{"compound": "wurtzite cadmium selenide", "measured": "volume 28.05 Å³/atom (diffraction)", "method": "HSEsol", "cell volume per atom [A^3/atom]": 28.0}
{"compound": "HoNiSb", "space_group": "#216", "measured": "a = 6.262 Å (powder)", "method": "PBEsol", "lattice parameter a [Å]": 6.235}
{"compound": "Rb₃Sb₂Br₉", "space_group": "#164", "measured": "optical gap 2.48 eV", "method": "PBE0", "calculated band-gap energy [eV]": 3.13}
{"compound": "EuVO4", "space_group": "I41/amd", "method": "r2SCAN0", "cell volume per atom [A^3/atom]": 13.7}
{"compound": "manganese germanium diarsenide", "space_group": "#122", "system": "r2SCAN-optimized structure", "method": "G0W0@HSE06", "calculated direct band gap [eV]": 2.01}
{"compound": "wurtzite cadmium sulfide", "measured": "zone-centre LO phonon 305 cm⁻¹ (bulk value, Raman)", "method": "revPBE+D3", "maximum phonon frequency at Γ with the non-analytical term correction [cm⁻¹]": 299}
{"compound": "α-nickel(II) sulfide", "space_group": "#194", "measured": "volume 13.60 Å³/atom (diffraction)", "method": "r2SCAN", "cell volume per atom [A^3/atom]": 14.0}
{"compound": "cuprostibite (dicopper antimonide)", "measured": "volume 16.28 Å³/atom (diffraction)", "method": "optB86b-vdW", "cell volume per atom [A^3/atom]": 16.3}
{"compound": "La5Ge3", "space_group": "P63/mcm", "method": "r2SCAN+rVV10", "cell volume per atom [A^3/atom]": 30.2}
{"compound": "Bi12GeO20", "space_group": "I23", "system": "on the r2SCAN structure", "measured": "optical gap 3.0 eV (absorption edge, approximate)", "method": "LC-ωPBE", "calculated band-gap energy [eV]": 8.39}
{"compound": "Ce₃Ga₃Ge₂O₁₀S₃", "space_group": "#190", "method": "LAK", "cell volume per atom [A^3/atom]": 16.1}
{"compound": "antifluorite sodium selenide", "measured": "a = 6.823 Å (antifluorite)", "method": "vdW-DF-cx", "lattice parameter a [Å]": 6.841}
{"compound": "Mn₃Al₂Si₃O₁₂", "space_group": "#230", "method": "revTPSS", "μ_spin(Mn) [Bohr magnetons]": 4.27}
{"compound": "YAlO3", "space_group": "Pnma", "measured": "formation enthalpy -1813.4 kJ/mol (perovskite, 298 K)", "method": "r2SCAN", "E_f [eV/atom]": -3.65}
{"compound": "galaxite (manganese aluminate)", "measured": "shear modulus 88.7 GPa (single crystal, Brillouin scattering), C11 271.3 GPa (single crystal, Brillouin scattering), C12 164.8 GPa (single crystal, Brillouin scattering)", "method": "HSEsol", "shear modulus of a randomly oriented polycrystal [GPa]": 86.4, "orientation-averaged Young's modulus [GPa]": 228, "isotropic Poisson's ratio": 0.319, "single-crystal elastic constant C11 [GPa]": 287, "single-crystal elastic constant C12 [GPa]": 172, "single-crystal elastic constant C13 [GPa]": 172}
{"compound": "AlB2-type holmium diboride", "measured": "volume 11.85 Å³/atom (diffraction)", "method": "PBE", "cell volume per atom [A^3/atom]": 11.9}
{"compound": "samarium niobate", "space_group": "#15", "method": "B3LYP", "ion-clamped dielectric constant": 4.05}
{"compound": "C15 ScCo₂", "measured": "volume 13.63 Å³/atom (diffraction)", "method": "revPBE", "cell volume per atom [A^3/atom]": 14.0}
{"compound": "Nb₄AlC₃ MAX phase", "measured": "a = 3.12, c = 24.12 Å (MAX phase)", "method": "rev-vdW-DF2", "lattice parameter a [Å]": 3.138, "c-axis length [Å]": 24.241}
{"compound": "Nb3Se5Cl7", "space_group": "P21/m", "method": "revPBE", "remark": "it relaxed far from the starting structure", "lattice parameter a [Å]": 11.027, "b [Å]": 12.746, "c-axis length [Å]": 9.739, "crystallographic angle β [°]": 97.12}
{"compound": "YCrO4", "space_group": "I41/amd", "method": "r2SCAN+U", "net magnetization [μB per atom]": 0.17}
{"compound": "spinel zinc gallate", "method": "PBE0", "E_f [eV/atom]": -1.90}
{"compound": "CeNi₂Al₃", "space_group": "#191", "method": "r2SCAN0", "net magnetization [μB per atom]": 0.16}
{"compound": "wulfenite (PbMoO4)", "space_group": "I41/a", "measured": "a = 5.43, c = 12.11 Å (wulfenite)", "method": "optB86b-vdW", "lattice parameter a [Å]": 5.455, "c-axis length [Å]": 12.103}